First-principles data

compound & space group & case & theory & volume [Å³ per atom] & experiment \\
\hline
KSmO$_{2}$ & R$\bar{3}$m, No. 166 & +0.75% strain applied along the [11$\bar{2}$0] axis & CHGNet 0.3.0 (machine-learned potential) & 18 & - \\
Ba3In2P4 & C2/c & - & SevenNet-0 (machine-learned potential) & 31 & - \\
V5Ir & Cmmm & at 2 GPa & DFT (PBEsol) & 13 & - \\
C$_{4}$H$_{20}$Cl$_{6}$Ir$_{2}$O$_{6}$ & P$\bar{1}$, No. 2 & - & rVV10 & 11 & - \\
1T-vanadium ditelluride & P$\bar{3}$m1, No. 164 & -0.5% strain applied along the [0001] axis & rev-vdW-DF2 & 25 & unstrained VTe2 (C2/m): volume = 24.47 Å³/atom (diffraction) \\
AGSe (AgGaSe$_{2}$) & P3m1, No. 156 & - & MACE-MPA-0 (machine-learned potential) & 23 & AgGaSe2 (I-42d): volume = 24.42 Å³/atom (diffraction) \\
LiInC & P63/mmc & - & DFT (PBEsol) & 15 & - \\
Rb$_{4}$Te$_{3}$Se & Pm, No. 6 & - & r2SCAN meta-GGA & 39 & - \\
ZrICl & P$\bar{1}$, No. 2 & - & PET-MAD-S 1.6+D3(BJ) (machine-learned potential) & 27 & - \\
In$_{4}$Al$_{2}$SbAs$_{5}$ & P3m1, No. 156 & - & GAM & 30 & - \\
copper(II) tantalate (CuTa$_{2}$O$_{6}$) & P4$_{2}$/mnm, No. 136 & - & r2SCAN meta-GGA & 11 & - \\
Mg$_{4}$SSe$_{3}$ & Pmn2$_{1}$, No. 31 & - & PET-OMat-S (machine-learned potential) & 26 & - \\